| crystal | space group | case | experiment | method | remark | result |
|---|---|---|---|---|---|---|
| Hf2Ni12Si7 | P-3, no. 147 | As at the Si position (AsSi) (6-fold site), substituted fraction x = 1/14 | - | MS-B86bl | doubtful: the average over energy may be far from the value at the Fermi level itself, and can even change the other way | DOS near EF (about ±0.4 eV) 0.501 states/eV per atom |
| LiBeSb | P4/nmm, no. 129 | - | LiBeSb (P63mc): volume = 16.78 Å³/atom (diffraction) | HSE06 | - | average volume per atom 17.8 Å³/atom |